[HSEsol] rhombohedral potassium tetraselenoantimonate (space group R3c): atomic volume = 32 Å^3/atom; vs lab value: volume = 31.74 Å³/atom (diffraction)
[r2SCAN+U, at 300 K with vibrations] calcite-type iron borate: V(300 K) from r2SCAN+U including phonons = 9.11 Å^3/atom; vs lab value: volume = 8.95 Å³/atom (diffraction)
[r²SCAN] Y4PtAg3 (space group Im-3m): ρ_ph(300 K) along the best-conducting direction (r2SCAN) = 21.60 μΩ·cm, resistivity ratio of the least conductive to the most conductive direction at the r2SCAN level = 1.00, r2SCAN electron-phonon resistivity at 77 K in the Ziman approximation = 4.75 μΩ·cm, temperature coefficient of the phonon-limited resistivity at room temperature in r2SCAN = 0.342 % per K, τ_Drude (300 K, r2SCAN) = 9.0 fs, ħω_p (r²SCAN) = 5.02 eV
[vdW-DF3-opt2] 1T-titanium disulfide (space group P3̄m1): magnetization M = 0.0 μ_B/atom
[the spin-polarised Bethe-Salpeter equation (on G0W0's levels from HSE06)] triclinic Mn₃Na₂O₇ (space group P1̄): BSE energy of the first d-d exciton = 2.24 eV
[r²SCAN] MgCdZn2O4 (space group I-42m): lattice contribution to the thermal conductivity at room temperature, maximized over direction (Boltzmann equation, r2SCAN functional) = 15.40 W m⁻¹ K⁻¹
[r²SCAN] A15 V₃Sb: bulk modulus = 188 GPa
[r2SCAN+rVV10] magnesium metagermanate ilmenite: lattice contribution to the thermal conductivity at room temperature, maximized over direction (Boltzmann equation, r2SCAN functional) = 19.39 W m⁻¹ K⁻¹
[Meep, on r2SCAN] cubic GaTi₃C (space group Pm3̄m): wire grid polarizer contrast ratio at 193 nm = 16.5 dB, wire-grid polarizer transmittance at 193 nm = 34 %
[r2SCAN, from the Fermi surface] hexagonal Hf₄ZnN₃ (space group P6₃/mmc): ⟨ω_p⟩ = 3.30 eV
[r2SCAN+rVV10] tetragonal CdCs₂GeTe₄ (space group I4̄2m): mass density = 5.28 g cm⁻³, decomposition energy ΔE_d (compound minus competing phases) = -2 meV/atom, atomisation energy per atom = 2.88 eV per atom
[HSE06] monoclinic potassium lanthanum tungstate (space group C2/m): ΔH_f = -2.6 eV per atom